Measurements on unstrained KTaO3 (Pm-3m) find a band gap of 3.6 eV (powder, diffuse reflectance absorption spectroscopy).
Q: What does HSE06 hybrid DFT give for KTaO3 (potassium tantalum oxide) in Pm-3m, no. 221 (uniaxial strain ∥ [111]: +2%)?
A: The theoretical band gap is 3.44 eV.

Task: estimate the HSE06 hybrid DFT result for CoMg5 in P4/mmm, no. 123.
Answer: lowest optical phonon at the zone centre (negative if imaginary) 87.94 cm⁻¹

Q: What does PBEsol0 give for Ag2GaBS4 in I-4?
A: The theoretical band gap is 3.43 eV.

Task: estimate the r2SCAN meta-GGA result for CaO6Sb2Ti in R3, no. 146 (remark: doubtful: two programs disagree under PBEsol).
Answer: lattice constant c 15.48 Å

Task: estimate the r2SCAN meta-GGA result for AuPbSb in F-43m, no. 216.
Answer: volume 27.5 Å³/atom

Task: estimate the GFN1-xTB (tight binding) result for CGe2Si4Sn in Cm, no. 8 (biaxially strained by -3% in the (001) plane).
Answer: volume 19.5 Å³/atom

Q: What does DFT (PBEsol) give for B2CoMn3 in Fmm2, no. 42?
A: The lowest optical phonon at the zone centre (negative if imaginary) is 185.8 cm⁻¹.

Task: estimate the r2SCAN meta-GGA result for Te2Ti6Zn in P-62m, no. 189 (remark: doubtful).
Answer: resistivity at 300 K 142.7 μΩ cm

Task: estimate the DFT-LDA result for Al6AsP5 in C222, no. 21.
Answer: hole mass (harmonic mean over directions) 0.317 m_e

Q: What does EV93 give for ordered GeS0.25Se0.25Te0.5 in R3m, no. 160 (remark: doubtful)?
A: The mean electronic relative permittivity is 24.70 and the long-wavelength refractive index (mean over directions) is 4.970.

Q: What does r2SCAN meta-GGA give for C3Cr2Ta2 in C2/m, no. 12 ((010) plane strained biaxially by +3%, remaining dimensions unchanged)?
A: The mean distance to the nearest neighbour is 2.052 Å, the shortest distance from Cr to its first shell of neighbours is 1.984 Å and the longest distance from Cr to its first shell of neighbours is 2.025 Å.

Q: What does r2SCAN meta-GGA give for As2BiCd2SbSn2 in C2, no. 5 (uniaxial strain ∥ [100]: -1.2%)?
A: The energy relative to the unstrained cell is 0.635 meV/atom and the uniaxial stress, positive in tension is -0.517 GPa.